At the BLYP level, La2S3 (lanthanum sesquisulfide) (Pnma, No. 62) shows a vL of 4.51 km s⁻¹, a shear wave velocity of 2.34 km s⁻¹ and a T_Debye of 259 K. When La2S3 (Pnma) is measured, the Debye temperature is 317 K (α).
At the r2SCAN+D4 level, LaPd2As2 (I4/mmm) shows a vL of 4.49 km s⁻¹, a shear wave velocity of 2.23 km s⁻¹ and a T_Debye of 276 K. When it is measured, the Debye temperature is 261 K (calorimetric, low-temperature specific heat).
According to revPBE+D3, L12 In3Yb has a vL of 3.33 km s⁻¹, a shear wave velocity of 1.99 km s⁻¹ and a T_Debye of 228 K.
At the r2SCAN level, CrB-type niobium monoboride shows a vL of 8.56 km s⁻¹, a shear wave velocity of 5.28 km s⁻¹ and a T_Debye of 769 K. Experimentally, NbB (Cmcm) has a Debye temperature of 566 K (0 K).
At the vdW-DF2 level, distorted-rutile niobium dioxide (I41/a, No. 88) shows a vL of 7.45 km s⁻¹, a shear wave velocity of 3.85 km s⁻¹ and a T_Debye of 551 K. Experiment gives it a longitudinal speed of sound of 7.877 km/s (tetragonal, 298 K, Hill average from single-crystal constants, ultrasonic pulse), a transverse speed of sound of 4.069 km/s (tetragonal, 298 K, Hill average from single-crystal constants, ultrasonic pulse) and a Debye temperature of 594.8 K (tetragonal, 296 K, from elastic constants, Hill average of measured single-crystal constants).
At the OFR2 level, 211 MAX phase AlCNb2 shows a vL of 7.28 km s⁻¹, a shear wave velocity of 4.27 km s⁻¹ and a T_Debye of 577 K. Experimentally, AlCNb2 (P63/mmc) has a longitudinal speed of sound of 7165 m/s (211 MAX phase), a transverse speed of sound of 4.306 km/s (polycrystal, ultrasonic speeds of sound) and a Debye temperature of 577 K (211 MAX phase, from elastic constants).
At the vdW-DF3-opt2 level, orthorhombic iron diselenide shows a vL of 5.96 km s⁻¹, a shear wave velocity of 3.65 km s⁻¹ and a T_Debye of 470 K. Measurements on FeSe2 (Pnnm) find a Debye temperature of 366 K (calorimetric, low-temperature limit).
According to RPBE, Tl-2212 (Tl2212) has a vL of 4.10 km s⁻¹, a shear wave velocity of 2.28 km s⁻¹ and a T_Debye of 298 K. In experiments on it, the Debye temperature is 254 K (Tl-2212, polycrystal, calorimetric, low-temperature limit, low-temperature specific heat).
According to r2SCAN+D4, chalcopyrite zinc tin arsenide (I-42d, No. 122) has a vL of 4.50 km s⁻¹, a shear wave velocity of 2.55 km s⁻¹ and a T_Debye of 286 K. Experiment gives it a transverse speed of sound of 2.49 km/s and a Debye temperature of 271 K (from data near 4 K, thermal conductivity).
According to LAK, α-Al2O3 (R-3c) has a vL of 11.1 km s⁻¹, a shear wave velocity of 6.55 km s⁻¹ and a T_Debye of 1054 K. Experimentally, it has a longitudinal speed of sound of 10.845 km/s (corundum, polycrystal, 298 K, ultrasonic interferometry), a transverse speed of sound of 6.402 km/s (α-Al2O3, 298 K, adiabatic, Hill average of single-crystal constants, resonance) and a Debye temperature of 990 K (sapphire, 298 K).
At the r2SCAN+D3 level, ThCr2Si2-type As2BaPd2 shows a vL of 4.10 km s⁻¹, a shear wave velocity of 2.20 km s⁻¹ and a T_Debye of 264 K. Measurements on As2BaPd2 (ThCr2Si2-type tetragonal, I4/mmm) find a Debye temperature of 144 K (single crystal, calorimetric, specific heat).
According to optB88-vdW, BaMn2As2 (barium manganese arsenide) (I4/mmm, No. 139) has a vL of 3.94 km s⁻¹, a shear wave velocity of 2.27 km s⁻¹ and a T_Debye of 266 K. In the lab, it shows a Debye temperature of 246 K (tetragonal ThCr2Si2-type, calorimetric, low-temperature heat capacity).
According to revTPSS, α-tungsten carbide has a vL of 7.14 km s⁻¹, a shear wave velocity of 4.35 km s⁻¹ and a T_Debye of 655 K. When it is measured, the longitudinal speed of sound is 6900 m/s, the transverse speed of sound is 4.4 km/s (ceramic, 98.5% dense, sound velocity measurement) and the Debye temperature is 617 K (from elastic constants, per gram-atom of alloy).
At the optB88-vdW level, Bi2Ca (Cmcm, No. 63) shows a vL of 2.82 km s⁻¹, a shear wave velocity of 1.49 km s⁻¹ and a T_Debye of 156 K. Measurements on Bi2Ca (Cmcm) find a Debye temperature of 157 K (orthorhombic ZrSi2 type, single crystal, calorimetric, low-temperature specific heat in 500 Oe).
At the MS2 level, Ge3NiY (Cmmm, No. 65) shows a vL of 5.43 km s⁻¹, a shear wave velocity of 3.23 km s⁻¹ and a T_Debye of 408 K. In the lab, it shows a Debye temperature of 236 K (from the heat capacity, on a single crystal).
According to rVV10, PbTaSe2 (P-6m2) has a vL of 3.17 km s⁻¹, a shear wave velocity of 1.56 km s⁻¹ and a T_Debye of 161 K. When PbTaSe2 (P-6m2) is measured, the Debye temperature is 161 K (from the low-temperature heat capacity, on a single crystal).
At the SCAN level, Pb2Pd (I4/mcm, No. 140) shows a vL of 2.87 km s⁻¹, a shear wave velocity of 1.24 km s⁻¹ and a T_Debye of 145 K. In experiments on it, the Debye temperature is 152 K (calorimetric, low-temperature specific heat).
At the r2SCAN+rVV10 level, rock-salt samarium monosulphide (Fm-3m, No. 225) (4f electrons in the valence) shows a vL of 4.37 km s⁻¹, a shear wave velocity of 2.65 km s⁻¹ and a T_Debye of 293 K. Experiment gives it a longitudinal speed of sound of 4171 m/s (NaCl type, polycrystal), a transverse speed of sound of 2533 m/s (NaCl type, polycrystal) and a Debye temperature of 155 K (NaCl type, 298 K, diffraction, X-ray Debye-Waller factors).
According to vdW-DF-cx, hcp Zn (P63/mmc) has a vL of 4.27 km s⁻¹, a shear wave velocity of 2.43 km s⁻¹ and a T_Debye of 319 K. Experiment gives it a longitudinal speed of sound of 4.17 km/s (plate (bulk) velocity), a transverse speed of sound of 2400 m/s and a Debye temperature of 327 K (compiled low-temperature limit).
At the vdW-DF2 level, rock-salt vanadium monoxide shows a vL of 6.29 km s⁻¹, a shear wave velocity of 2.81 km s⁻¹ and a T_Debye of 331 K. When it is measured, the Debye temperature is 614 K.
At the PBE level, 1T-NiTe2 (P-3m1) shows a vL of 3.19 km s⁻¹, a shear wave velocity of 1.70 km s⁻¹ and a T_Debye of 189 K.
At the optB88-vdW level, strontiofluorite (strontium fluoride) shows a vL of 5.22 km s⁻¹, a shear wave velocity of 2.82 km s⁻¹ and a T_Debye of 369 K. As measured, SrF2 (Fm-3m) has a longitudinal speed of sound of 5.248 km/s (fluorite, 295 K, Hill average of single-crystal constants, ultrasonic pulse), a transverse speed of sound of 2.844 km/s (fluorite, 300 K, Hill average of single-crystal constants, ultrasonic pulse) and a Debye temperature of 380 K.
At the optB86b-vdW level, L12 Rh3Ti shows a vL of 6.36 km s⁻¹, a shear wave velocity of 3.59 km s⁻¹ and a T_Debye of 489 K. Experiment gives it a Debye temperature of 526 K (calorimetric).
At the LDA level, alpha-chromium metal shows a vL of 7.80 km s⁻¹, a shear wave velocity of 4.14 km s⁻¹ and a T_Debye of 616 K. In experiments on it, the longitudinal speed of sound is 6850 m/s (A2 (bcc), 323 K), the transverse speed of sound is 4.005 km/s (polycrystal, 293 K) and the Debye temperature is 630 K (bcc).
According to PBEsol, GdMnO3 (Pnma) has a vL of 5.81 km s⁻¹, a shear wave velocity of 2.90 km s⁻¹ and a T_Debye of 431 K. Measurements on it find a Debye temperature of 474 K (orthorhombic, 300 K).
At the rVV10 level, tetragonal thallium indium ditelluride shows a vL of 2.48 km s⁻¹, a shear wave velocity of 1.37 km s⁻¹ and a T_Debye of 139 K. Experimentally, TlInTe2 (I4/mcm) has a Debye temperature of 148 K (TlSe type).
At the vdW-DF3-opt2 level, thiospinel iron chromium sulfide shows a vL of 5.83 km s⁻¹, a shear wave velocity of 3.11 km s⁻¹ and a T_Debye of 404 K. Experiment gives FeCr2S4 (Fd-3m) a Debye temperature of 250 K (cubic spinel, Moessbauer Debye temperature, Moessbauer spectroscopy).
At the rev-vdW-DF2 level, PtTe (R-3m, No. 166) shows a vL of 2.98 km s⁻¹, a shear wave velocity of 1.54 km s⁻¹ and a T_Debye of 175 K.
According to BLYP, rock-salt potassium chloride has a vL of 3.82 km s⁻¹, a shear wave velocity of 2.21 km s⁻¹ and a T_Debye of 223 K. Measurements on it find a longitudinal speed of sound of 3.92 km/s (300 K, isotropic average from single-crystal constants), a transverse speed of sound of 2.18 km/s (sylvite, isotropic polycrystal average) and a Debye temperature of 233 K (calorimetric, near 0 K, from T^3 law).
At the revPBE+D3 level, vulcanite copper(II) telluride (Pmmn, No. 59) shows a vL of 3.45 km s⁻¹, a shear wave velocity of 1.99 km s⁻¹ and a T_Debye of 238 K.
According to vdW-DF2, bcc vanadium has a vL of 5.71 km s⁻¹, a shear wave velocity of 1.88 km s⁻¹ and a T_Debye of 250 K. Experiment gives V (Im-3m) a longitudinal speed of sound of 6 km/s (polycrystal, 293 K), a transverse speed of sound of 2774 m/s (293 K) and a Debye temperature of 390 K.
According to SCAN, CsCl-type CdTm (Pm-3m, No. 221) has a vL of 3.42 km s⁻¹, a shear wave velocity of 1.85 km s⁻¹ and a T_Debye of 207 K.